Simulation summary

We ran HISS+SOC on Al1 In3 N3 P1 (#156) and found that its atomic volume is 15.9 Å^3/atom.

When Rb2YScSe3S (Pm) is calculated with LDA, the computed band gap E$_{g}$ is 1.38 eV.

When β-tin (#141) (+2% biaxial strain in the (110) plane) is calculated with LDA, the computed band gap E$_{g}$ is 0.00 eV. Measurements on unstrained Sn (I41/amd) find a band gap of 0 eV (a metal, no gap).

We ran HISS on strontium aluminate (SrAl$_{2}$O$_{4}$) (#227) and found that its computed minimum direct band gap is 6.483 eV. When SrAl2O4 (P21) is measured, the band gap is 6.5 eV.

We ran HSE06 on nickel monoboride (NiB) (#11) and found that its density of electronic states g(E) within roughly 0.4 eV on either side of the Fermi level is 0.200 states/eV per atom and its maximum zone-centre phonon frequency ω$_{max}$ of the modelled cell is 805.9 cm⁻¹.

When potassium tellurate (K$_{2}$TeO$_{4}$) (#121) is calculated with GGA-PBEsol, the ε$_{s}$ is 4.1.

When indium sulfide (In$_{2}$S$_{3}$) (#12) (+1% biaxial strain in the (001) plane) is calculated with HSE06, the computed band gap E$_{g}$ is 1.79 eV. In experiments on unstrained In2S3 (β, I41/amd), the band gap is 2.0 eV.

We ran HSE06 on SnLa2TiO6 (P21/c) and found that its atomic volume is 14.3 Å^3/atom.

We ran GGA-PBEsol on Ga1 In1 P2 (#31) and found that its atomic volume is 22.6 Å^3/atom.

When Al2 Ge1 N4 Zn1 (#121) is calculated with HSE06, the atomic volume is 10.8 Å^3/atom.

When Ba3 Ca4 O7 (#71) is calculated with r²SCAN, the formation energy per atom is -2.87 eV per atom.

We ran GGA-PBEsol on K2HgSiSe4 (I-42m) (+2.4% uniaxial strain along [001]) and found that its computed minimum direct band gap is 1.800 eV.

We ran GGA-PBEsol on zinc tantalate (ZnTa$_{2}$O$_{6}$) (#5) and found that its mean clamped-ion dielectric constant is 4.551 and its long-wavelength refractive index n$_{∞}$ averaged over polarisation directions is 2.133.

We ran PET-OMat-S (machine-learned potential) on C1 N1 Nb2 Ta2 (#156) (-1% biaxial strain in the (11-20) plane) and found that its atomic volume is 13.8 Å^3/atom.

When Ni1 Sn1 (#194) is calculated with LDA (remark: without LO-TO splitting), the maximum zone-center phonon frequency (no LO-TO splitting) is 268 cm⁻¹.

When Li2MgCl4 (Cmmm) is calculated with HSE06, the formation energy per atom is -1.96 eV per atom.

When Pb1 Se6 Sn5 (#12) (+3.6% shear strain between [001] and [010]) is calculated with SOGGA11 (remark: without LO-TO splitting), the maximum zone-center phonon frequency (no LO-TO splitting) is 158 cm⁻¹.

We ran PET-OMat-S (machine-learned potential) on TcPd2PtO6 (Cmmm) and found that its bulk modulus K is 197 GPa.

We ran TPSSh on Mg4Cd2TeSe5 (P1) (-2% uniaxial strain along [001]) and found that its computed minimum direct band gap is 2.556 eV.

When marcasite iron disulfide (#58) (-0.75% biaxial strain in the (001) plane) is calculated with GGA-PBEsol (remark: without LO-TO splitting), the maximum zone-center phonon frequency (no LO-TO splitting) is 491 cm⁻¹. In experiments on unstrained FeS2 (Pnnm), the highest zone-centre phonon is 455 cm⁻¹ (Raman scattering).

We ran r²SCAN on Mn3 V2 (#139) (on the lattice of V2Ru3) (remark: doubtful) and found that its magnetic moment per atom is 0.91 μB per atom.

When O12 Se3 Te1 (#3) (+1.5% shear strain between [001] and [010]) is calculated with GGA-PBEsol (remark: doubtful), the mean clamped-ion dielectric constant is 5.055 and the long-wavelength refractive index n$_{∞}$ averaged over polarisation directions is 2.248.

We ran r2SCAN+D3(BJ) on Nb2 S1 Se1 Ti2 (#74) and found that its atomic volume is 17.5 Å^3/atom.

We ran r2SCAN+D3(BJ) on Ge3 S5 Se1 (#8) (remark: doubtful) and found that its orientationally averaged effective hole mass (harmonic average) is 0.491 m₀.